ZrCu2Be2Si in Cmmm, #65
functional: r2SCAN
magnetic moment: 0.0 μB/atom

FeBr2 in C2/m
functional: r2SCAN+U
magnetic moment: 0.0 μB/atom
measured: FeBr2 (P-3m1): saturation moment per atom = 1.416 μB (in a saturating field, 4.2 K, magnetization above the metamagnetic transition at 3.15 T)

CdCl2-type manganese chloride
functional: r2SCAN+U
remark: the magnetic order is undecided
magnetic moment: 1.7 μB/atom

Na2CuPO4 in Pc, #7
functional: r2SCAN
magnetic moment: 0.0 μB/atom